DFT results

LDA predicts that Ge1 N2 Zn1 in R3m, #160 ((0001)-plane biaxial strain: +0.8%) (remark: without LO-TO splitting) has a maximum zone-center phonon frequency (no LO-TO splitting) of 777 cm^-1. When unstrained Ge1 N2 Zn1 (Pna21) is measured, the highest zone-centre phonon is 785.9 cm⁻¹ (single crystal, polarized micro-Raman).
PET-MAD-S 1.6 (machine-learned potential) predicts that C1 Hf2 P1 Zr1 in R3m, #160 has an E_form of -0.93 eV/atom.